{"compound": "LaMnSbO", "space_group": "P4/nmm", "method": "r2SCAN+rVV10", "calculated band gap [eV]": 0.7}
{"compound": "YbAgGe", "space_group": "P-62m", "method": "PBEsol", "formation energy [eV per atom]": -0.6}
{"compound": "NaCu4Sb2", "space_group": "R-3m", "system": "(0001) surface", "method": "r2SCAN", "work function [eV]": 2.0}
{"compound": "L12 AgAu3", "method": "r2SCAN+rVV10", "formation energy [eV per atom]": -0.1}
{"compound": "Gd(CN2)F", "space_group": "Cmcm", "method": "r2SCAN", "bulk modulus [GPa]": 87}
{"compound": "Li3Ta7O19", "space_group": "P63/m", "method": "HSE06", "calculated band gap [eV]": 4.4}
{"compound": "BaCN2", "space_group": "I4/mcm", "method": "HSE06", "calculated band gap [eV]": 3.8}
{"compound": "(114)-oriented Ti4VGa3 surface", "space_group": "I4/mmm", "method": "r2SCAN", "surface energy [J/m²]": 2.0}
{"compound": "SrCu3Se3", "space_group": "R-3", "method": "r2SCAN", "formation energy [eV per atom]": -0.8}
{"compound": "ordered Hf2In2.5Al0.5", "space_group": "Cmmm", "method": "r2SCAN+rVV10", "magnetic moment [μB per atom]": 0.0}
{"compound": "(11-20)-oriented ZnInAsTe surface", "space_group": "R3m", "method": "the study of adsorption in HSE06+D4 (starting from r2SCAN's structures)", "adsorption energy of H by HSE06+D4 [eV]": 0.47}
{"compound": "PdAu6", "space_group": "R-3m", "method": "r2SCAN", "magnetic moment [μB per atom]": 0.0}
{"compound": "(40-1)-oriented ordered MgSnAs0.5P1.5 surface", "space_group": "C2", "method": "r2SCAN+rVV10", "surface energy [J/m²]": 0.9}
{"compound": "Ac2Au2Pb", "space_group": "P4/mbm", "method": "r2SCAN", "volume [Å³ per atom]": 30}
{"compound": "sodium monosilicide (NaSi)", "space_group": "C2/c", "method": "r2SCAN+rVV10", "bulk modulus [GPa]": 24, "lab value": "bulk modulus 24 GPa (powder, Murnaghan equation of state)"}
{"compound": "Ca4OF6", "space_group": "P42/nmc", "method": "r2SCAN", "depth of the self-trapped hole's level [eV]": 2.91, "hole self-trapping energy [eV]": 1.387}
{"compound": "NaGeBO4", "space_group": "I-4", "method": "HSE06", "calculated least direct gap [eV]": 6.86, "density [g/cm³]": 3.53, "energy above competing phases [meV/atom]": 3}
{"compound": "Ba2SrTeO6", "space_group": "R-3", "method": "DD-r2SCANH with spin-orbit coupling", "excess of the least direct gap over the band gap by DD-r2SCANH [eV]": 0.12}
{"compound": "(100)-oriented MgNi3O4 surface", "space_group": "Pm-3m", "system": "against: GaAs", "method": "band alignment (HSE06, as a correction to r2SCAN+U)", "remark": "from the mean of two faces 0.4 eV apart", "barrier for electrons from GaAs by HSE06 [eV]": 2.85, "barrier for holes from GaAs by HSE06 [eV]": 0.47, "limiting barrier from GaAs by HSE06 at the most stable face [eV]": 0.47}
{"compound": "CaC12", "space_group": "P6/mmm", "method": "r2SCAN+rVV10", "formation energy [eV per atom]": 0.0}
{"compound": "InVO4", "space_group": "Cmcm", "method": "r2SCAN", "electronic permittivity": 3.86, "lowest optical vibration at Γ [cm⁻¹]": 108, "highest vibration at Γ, with the longitudinal shift [cm⁻¹]": 1008}
{"compound": "(1-10)-oriented Fe19Si12O48 surface", "space_group": "P-1", "method": "r2SCAN+U", "adsorption energy of H on an anion [eV]": -1.28}
{"compound": "Mn3Ga2Al2", "space_group": "C2/m", "method": "r2SCAN", "largest atomic moment [μB]": 3.25, "magnetisation [T]": 0.00, "size of the spin polarisation at Fermi level [%]": 0.00, "lead of parallel spins over the best other order [meV per magnetic atom]": -84}
{"compound": "ordered Cd0.5Zn0.5Te", "space_group": "P-4m2", "method": "r2SCAN", "share of the equilibrium shape on {001} [%]": 1}